First-principles data

crystal, space group, system, theory, result, measured
S1 Sc2 Se2, Immm, "substitutional arsenic impurity at the selenium site (As_Se), x_As = 6.25%", HSE06, calculated largest E_g near the Fermi energy 0.737 eV, -
Mo1 S2 Se2 W1, P6̄m2, -, HSE06@PBE, calculated largest E_g near the Fermi energy 0.963 eV; calculated energy gap between occupied and unoccupied states 0.963 eV, "Mo1 S2 Se2 W1 (alloy, P63/mmc): optical gap = 1.74 eV (nanostructure, UV-Vis absorbance)"
InGaPSb, P3m1, -, r2SCAN, calculated largest E_g near the Fermi energy 0.299 eV; calculated energy gap between occupied and unoccupied states 0.299 eV, -
Au1 Hf1 In1, F4̄3m, -, r2SCAN+D3(BJ)-ATM, calculated largest E_g near the Fermi energy 0.506 eV; calculated energy gap between occupied and unoccupied states 0.506 eV, -